Compound & Space group & System & Theory & Remark & top zone-centre optical mode [1/cm] & experimental value \\
\hline
lutetium tin oxide (Lu$_{2}$Sn$_{2}$O$_{7}$) & C2/m & - & PBEsol & without LO-TO splitting & 881 & - \\
Ge$_{7}$C & P-43m & - & MACE-MPA-0 (machine-learned potential) & without LO-TO splitting & 410 & - \\
Ge$_{3}$P$_{4}$ & P31c & - & r2SCAN & without LO-TO splitting & 402 & - \\
YNiBi intermetallic & F-43m & keeping the YPtBi lattice & PBE & without LO-TO splitting & 137 & - \\
indium gallium aluminum antimonide (InGaAlSb$_{3}$) & P3m1 & - & MACE-MPA-0+D3(BJ) (machine-learned potential) & without LO-TO splitting & 300 & - \\
CdCO$_{3}$ & R-3c & keeping the MgCO$_{3}$ lattice & LDA & without LO-TO splitting & 1594 & - \\
CoFeF4 & Cmmm & - & SevenNet-0 (machine-learned potential) & without LO-TO splitting & 454 & - \\
lead hafnium titanium oxide (Pb$_{3}$Hf$_{2}$TiO$_{9}$) & P4/mmm & - & PBE & without LO-TO splitting & 729 & - \\
tin sulfide (SnS$_{2}$) & I-42d & ε$_{biax}$ = -1.2% in the (001) plane & PBE & without LO-TO splitting & 337 & unstrained SnS2 (P-3m1): highest zone-centre phonon 339 cm⁻¹ (single crystal, room-temperature far-infrared reflectivity) \\
HfZr2TiSi4 & Pm & - & PET-OMat-S (machine-learned potential) & without LO-TO splitting & 401 & - \\
B2 RhY & Pm-3m & - & PBE & without LO-TO splitting & 138 & - \\
ordered Zr$_{0.25}$Ti$_{1.75}$N & Amm2 & - & PBE & without LO-TO splitting & 618 & - \\
ordered Ge$_{0.3}$Si$_{0.7}$ & R3m & - & GFN1-xTB (tight binding) & without LO-TO splitting & 438 & Ge0.3Si0.7 (alloy, Fd-3m): highest zone-centre phonon 499 cm⁻¹ (film, Raman) \\
scheelite WSrO$_{4}$ & I4$_{1}$/a & - & PBE & without LO-TO splitting & 900 & highest zone-centre phonon 921 cm⁻¹ (room-temperature Raman scattering) \\
barium calcium lead oxide (BaCa$_{2}$PbO) & P4/mmm & - & WC & without LO-TO splitting & 306 & - \\
Co$_{3}$Ti$_{3}$Ge$_{2}$Si & P-6 & - & SevenNet-0 (machine-learned potential) & without LO-TO splitting & 354 & - \\
SrAl2HfO6 & P4/mmm & at 6 GPa & PBE & without LO-TO splitting & 860 & - \\
AgCuAl$_{2}$ intermetallic & P-6m2 & biaxially strained by -1.5% in the (0001) plane, cell otherwise fixed & PET-MAD-S 1.6 (machine-learned potential) & without LO-TO splitting & 300 & - \\
TaSbO$_{5}$ & I4mm & - & PET-OMAD-S (machine-learned potential) & without LO-TO splitting & 989 & - \\
InBSb2 & R3m & - & PBEsol & without LO-TO splitting & 514 & - \\
CoAl$_{3}$ intermetallic & P4/mmm & biaxially strained by +2.4% in the (001) plane, cell otherwise fixed & PET-OMat-S (machine-learned potential) & without LO-TO splitting & 270 & - \\
cesium chloride (CsCl) & Pm-3m & ε$_{biax}$ = -1.5% in the (110) plane & PBE & without LO-TO splitting & 88 & CsCl (Pm-3m): highest zone-centre phonon 101 cm⁻¹ (film, far-infrared transmission) \\
RuNiAl2 & P4/mmm & +3% shear strain between [100] and [001] & PBEsol & without LO-TO splitting & 388 & - \\
trigonal Te & P3221 & - & PET-MAD-S 1.6+D3(BJ) (machine-learned potential) & without LO-TO splitting & 136 & highest zone-centre phonon 140 cm⁻¹ (trigonal, 300 K, Raman scattering) \\